Calculated properties

Si5Ge4Sn (Imm2, #44), Ga-for-Si substitution (site 3 of 5), 20% Ga by PBE → a 3.951 Å, b lattice parameter 4.027 Å, cell parameter along the c axis 29.62 Å, average bond length at the dopant site (4 nearest neighbors) 2.475 Å, lattice volume change on a per-atom basis 2.027 %
HfTiGe2O8 (Immm) by PBE+U → reciprocal of the direction-averaged inverse hole effective mass 1.797 m_0
hcp Mg (P63/mmc), Si substituting for Mg, 2.78% Si by PBEsol → a 3.166 Å, cell parameter along the c axis 5.097 Å, average bond length at the dopant site (12 nearest neighbors) 3.099 Å, lattice volume change on a per-atom basis -1.614 %
B1 NaF, (110) face, 11.3 Å film by HSE06@PBE → ionization potential 8.05 eV
SnGe2Si7C2 (Cm, #8) by PBEsol → N(E) within ~0.4 eV of EF 0.131 states/eV per atom
NbYO4 (P2_1, #4) by LDA → calculated bandgap energy 2.56 eV; vs lab value: NbYO4 (C2/c): optical gap = 4.4 eV (at an unstated temperature, from Tauc plots of transmittance, on a single crystal)
L21 Ni2MnSi, neutral Si vacancy defect, 32-atom cell by PBEsol → N(E) within ~0.4 eV of EF 0.689 states/eV per atom, spin polarization P close to the Fermi level -23.70 %, net spin magnetization integrated over the cell 30.8 μ_B, maximum local spin moment 3.278 μ_B
SnTiBa2O6 (Fm-3m, #225) by PBE → calculated bandgap energy 3.02 eV